DFT results

HfZn5 [Cmmm] | r²SCAN | mean atomic volume 15.4 A^3/atom
HfTi2N2 [Immm] | r²SCAN | mean atomic volume 12.3 A^3/atom
MoFeP [Pnma] | r²SCAN | mean atomic volume 11.9 A^3/atom
KY3F10 [Fm-3m] | r²SCAN | mean atomic volume 13.7 A^3/atom [measured: volume = 13.74 Å³/atom (293 K, diffraction)]
Mn5Ni8Sn3 [Pm-3m] | r²SCAN | mean atomic volume 13.4 A^3/atom
TiMnFe4 [P3m1] | r²SCAN | mean atomic volume 12.8 A^3/atom
lead bismuth niobate (PbBi2Nb2O9) [Cmc2_1] | r²SCAN | mean atomic volume 14.1 A^3/atom [measured: volume = 13.76 Å³/atom (diffraction)]
Y2TiSnO7 [Imma] | r²SCAN | mean atomic volume 12.2 A^3/atom
NiAs-type TiSb [P63/mmc] | r²SCAN | mean atomic volume 22.1 A^3/atom [measured: volume = 22.91 Å³/atom (diffraction)]
TcCoAl [I4mm] | r²SCAN | mean atomic volume 12.7 A^3/atom
YTa2N4 [Cmcm] | r²SCAN | mean atomic volume 11.7 A^3/atom
K2HfO3 [Pnma] | r²SCAN | mean atomic volume 17.6 A^3/atom
AcNi5Si3 [Cmcm] | r²SCAN | mean atomic volume 14.3 A^3/atom
chalcopyrite cadmium silicon arsenide | r2SCAN+rVV10 | mean atomic volume 23.7 A^3/atom
ilmenite-type zinc metatitanate [R-3] | r2SCAN+rVV10 | mean atomic volume 10.2 A^3/atom
SnSbTe3 [P2_1/m] | r²SCAN | mean atomic volume 33.6 A^3/atom
Mn6NiGaN2 [Fm-3m] | r²SCAN | mean atomic volume 12.1 A^3/atom
Mg2Si2AsP3 [C2] | r²SCAN | mean atomic volume 21.4 A^3/atom
magnesium metaborate (MgB2O4) [C2/c] | r²SCAN | mean atomic volume 7.8 A^3/atom
Zn3Al2S6 [C2] | r²SCAN | mean atomic volume 20.3 A^3/atom
FeNi4Zn3 [P4/mmm] | r²SCAN | mean atomic volume 11.5 A^3/atom
WAl [Pm-3m] | r²SCAN | mean atomic volume 15.1 A^3/atom
Hf4GaC2 [P6_3/mmc] | r²SCAN | mean atomic volume 16.2 A^3/atom
Sc5Zr3N8 [R-3m] | r²SCAN | mean atomic volume 11.6 A^3/atom